Simulation summary

- chromium(III) oxychloride (CrOCl) (Pmmn): r2SCAN+U+rVV10 density ρ 3.62 g/cm^3, signed distance to the hull of all other phases (positive above) 24 meV atom⁻¹ [expt.: density 3.5 g/cm³]
- NaSb3O8 (P2_1/c), (101) slab: r2SCAN surface energy σ 1.3 J m-2
- MnRu2Ga3 (P4/nmm): r2SCAN magnetization M 0.0 μB/atom
- AgIn(CO3)2 (R-3), (01-12) surface: r2SCAN+rVV10 surface energy σ 0.7 J m-2
- Th2Ir2Pt4Ga (C2/m): r2SCAN density ρ 16.89 g/cm^3, signed distance to the hull of all other phases (positive above) 19 meV atom⁻¹, total density of states (TDOS) at EF 0.35 per eV per atom
- Ba13Au14As14 (P-3), (11-21) slab: r2SCAN vacuum work function 3.5 eV
- Fe2Al3Si (Fd-3m): r2SCAN shear modulus μ 94 GPa, Young's modulus (Y) 229 GPa
- Th3As4 (I-43d): LDA weighted surface energy γ̄ (Wulff shape) 1.38 J m-2, flatness of the equilibrium crystal shape 1, degree of elongation of the equilibrium particle shape 1, sphericity of the Wulff shape 0.99, formation energy of a 5-nanometer particle -1.111 eV/atom
- Ta12Nb3Hg3N7 (P-31m): r2SCAN density ρ 14.53 g/cm^3, signed distance to the hull of all other phases (positive above) 102 meV atom⁻¹, E_coh per atom 6.76 eV/atom, total density of states (TDOS) at EF 0.31 per eV per atom
- Hf10Ge4Si8SbTe (Pmm2): r2SCAN shear modulus μ 83 GPa, Young's modulus (Y) 205 GPa
- Ir4BeB3 (I4/mcm), (001) surface: PBEsol surface energy σ 1.6 J m-2
- TaOBr3 (C2/m), (20-1) surface: r2SCAN+rVV10 valence band maximum below the vacuum level 7.2 eV
- BiTa29N50 (Amm2), (010) slab: r2SCAN (remark: may be polar) surface energy σ 1.2 J m-2
- HfCoSi (Pnma): r2SCAN volume per atom 14 Å3/atom
- LuPtPb (F-43m), (110) slab: RPBE C adsorption energy (RPBE) 3.12 eV, DFT-RPBE CH3 adsorption energy 0.73 eV, C adsorption energy minus CH3 adsorption energy (RPBE) 2.39 eV
- Cs3Pb4CuF12 (I-42m): HSE06 magnetization M 0.0 μB/atom
- ZnBeGe2N4 (Pmn21): a calculation of effective masses (r2SCAN on HSE06's structure, without spin-orbit coupling) direction-averaged hole mass 1.14 m0, hole effective mass in the lightest direction 0.50 m0, mh* along the heaviest direction 3.50 m0, hole DOS mass 1.68 m0, energy separation between the highest and second-highest valence bands at the VBM k-point 0.17 eV, minimum VB1–VB2 splitting over states near the VBM 0.09 eV
- AlPS4 (P21/c): DD-r2SCANH computed Eg 4.6 eV
- Mg8PtCd7Sn16P32 (P-4), (121) slab: r2SCAN surface energy σ 0.8 J m-2
- RbC9 (P63/mmc): r2SCAN shear modulus μ 69 GPa, Young's modulus (Y) 169 GPa
- BaPb2TeSe2 (P-3m1): GLLB-SC computed GLLB-SC direct–fundamental gap difference 0.00 eV
- TiP2O6F2 (P-3m1): HSE06 computed direct gap Eg^dir 4.08 eV
- Ti5Sn3F30 (P1): r2SCAN+U+rVV10 computed Eg 2.6 eV
- tin dioxide (SnO2) (Pnma): r2SCAN+rVV10 volume per atom 12 Å3/atom [expt.: SnO2 (P42/mnm): volume 11.91 Å³/atom (diffraction)]